Crystal & Symmetry & Method & Volume [Å³ per atom] & experiment \\
\hline
Hf$_6$HgPb$_2$ & P-62m, no. 189 & DFT (PBEsol) & 21.9 & - \\
CdHg$_5$S$_2$Se$_2$Te$_2$ & C2, no. 5 & Stillinger-Weber (force field) & 28.7 & - \\
Pt$_3$NiO$_8$ & R-3m, no. 166 & r2SCAN+rVV10 & 11.3 & - \\
CoAuSn$_4$ & P4/mmm, no. 123 & BLYP & 25.0 & - \\
layered perovskite SRO214 & I4/mmm, no. 139 & DFT-LDA & 12.9 & volume = 13.64 Å³/atom (diffraction) \\
SrP3 & C2/m & DFT (PBEsol) & 21.2 & - \\
CaPb$_3$O$_2$Po$_2$ & Imma, no. 74 & PET-MAD-S 1.6 (machine-learned potential) & 27.4 & - \\
Ga$_3$AlN$_2$P$_2$ & R3m, no. 160 & DFT (PBEsol) & 15.5 & - \\